Computed values

formula	symmetry	case	theory	remark	result	observed
Zr4Au	I4/mmm	-	SG4	-	E_form -0.2 eV/atom	-
Ag2CdGeSeTe3	Cm	-	DFT-r2SCAN	-	lattice constant a 8.777 Å; b lattice parameter 8.893 Å; lattice parameter c 7.630 Å; mass per unit volume 5.833 g cm⁻³; ⟨dNN⟩ 2.585 Å; ∠(a, c) of the conventional cell 124.5 °	-
TiCu3	Pm-3m	-	DFT-r2SCAN	without LO-TO splitting	highest phonon wavenumber at q = 0 (without LO–TO splitting) 243 cm^-1	-
W2SO5	P4mm	+1.5% biaxial strain in the (110) plane	r2SCAN+rVV10	doubtful: it relaxed to a cell whose proportions differ from the given one's by over 8%	V/N 18 Å^3/atom	-
Co3Al2Ge	Cmmm	-	vdW-DF2	-	V/N 12 Å^3/atom	-
Br	Fmmm	at 2 GPa	rVV10	without LO-TO splitting	highest phonon wavenumber at q = 0 (without LO–TO splitting) 215 cm^-1	Br (Cmce) at ambient pressure: highest zone-centre phonon 302 cm⁻¹ (Raman spectroscopy)
Cd5S2SeTe2	R3m	-	DFT-PBEsol	-	E_form -0.5 eV/atom	-
InSbS4	P2/m	-0.5% uniaxial strain along [010]	HSE06+D3	-	lowest optical phonon frequency at Γ (imaginary shown as negative) 73.07 cm^-1	-
SrPbC4N4S4	C2	-	optB88-vdW	-	calculated minimum vertical band gap 2.999 eV	-
InAlB2As4	Pmm2	-	DFT-PBEsol	-	E_form 0.1 eV/atom	-
CaMnCr4Se8	F-43m	-0.5% uniaxial strain along [111]	r2SCAN+rVV10	-	maximum spin magnetic moment on a single atom 4.467 μ_B	-
Hg2Al	P2_1/m	-	DFT-r2SCAN	doubtful: it relaxed to a cell whose proportions differ from the given one's by over 8%	V/N 22 Å^3/atom	-
Ga3N2As	Imm2	-	WC	-	electronic DOS in a window of about ±0.4 eV centered on the Fermi energy 0.046 states/eV per atom	-
infinite-layer SrCuO2	P4/mmm	-1.6% biaxial strain in the (001) plane	DFT-PBEsol	-	electronic DOS in a window of about ±0.2 eV centered on the Fermi energy 0.169 states/eV per atom; Fermi-surface average of vF 7.006 10⁵ m/s; E(ε) − E(0) 8.344 meV/atom; mean in-plane stress σ∥ (positive = tensile) -6.361 GPa	-
CaCl4	P-1	-	DFT-PBEsol	-	calculated VBM–CBM gap 2.5 eV	-
FrGaS2	C2/c	-	PET-MAD-S 1.6+D3(BJ) (machine-learned potential)	-	incompressibility 19 GPa	-
TaVRu2	P4/mmm	on the lattice of ZrVRu2	HSE12s	-	net magnetic moment μ 0.5 Bohr magnetons per atom	-
Ga2Al2BP5	R3m	-	DFT-PBEsol	-	E_form -0.3 eV/atom	-
Sr2Ru2NiIrAs4	C222	-1.2% biaxial strain in the (010) plane	PBEsol+DMFT	-	calculated VBM–CBM gap 0.0 eV	-
BaC2	C2/c	-	DFT-r2SCAN	doubtful: two programs disagree under PBEsol	lattice parameter c 8.183 Å	-
NaTbO2	I4_1/amd	-0.5% biaxial strain in the (001) plane	DFT-PBEsol	without LO-TO splitting	highest phonon wavenumber at q = 0 (without LO–TO splitting) 389 cm^-1	-
anosovite-type Ta3N5	-	+1.5% biaxial strain in the (010) plane	HISS+SOC	-	calculated minimum vertical band gap 3.006 eV	-
YAgNiGe2	I-4m2	-	DFT-r2SCAN	-	E_form -0.5 eV/atom	-
VMoGe4	C2/m	-	SevenNet-0 (machine-learned potential)	-	lowest optical phonon frequency at Γ (imaginary shown as negative) 49.51 cm^-1	-
AlB2-type ZrB2	-	+6.75% shear strain between [11-20] and [1-100]	DFT (LDA)	without LO-TO splitting	highest phonon wavenumber at q = 0 (without LO–TO splitting) 880 cm^-1	-
CdZn6S7	R3m	-	DFT-HSE06	-	E_form -0.9 eV/atom	-
CaAgPtGe2	I-4m2	-	MS-PBEl	-	electronic DOS in a window of about ±0.2 eV centered on the Fermi energy 0.434 states/eV per atom	-
YAlWO6	P312	-	DFT-r2SCAN	-	E_form -3.1 eV/atom	-
IrPtCuAl	F-43m	-	DFT-r2SCAN	-	V/N 13 Å^3/atom	-
ScZr3	P4/mmm	on the lattice of YZr3	PET-OMat-S (machine-learned potential)	without LO-TO splitting	highest phonon wavenumber at q = 0 (without LO–TO splitting) 138 cm^-1	-
MnCo7	Fm-3m	-	DFT-PBEsol	without LO-TO splitting	highest phonon wavenumber at q = 0 (without LO–TO splitting) 284 cm^-1	-
K2ScInI4Br2	P-1	-	SevenNet-l3i5 (machine-learned potential)	-	isotropic shear modulus μ (Hill approximation) 4.09 GPa; E_VRH 10.83 GPa; Hill-averaged Poisson ratio 0.325; speed of sound (longitudinal, polycrystalline) 2.122 km/s; transverse acoustic velocity vT in polycrystalline form 1.081 km/s; θD from elastic constants 102.9 K	-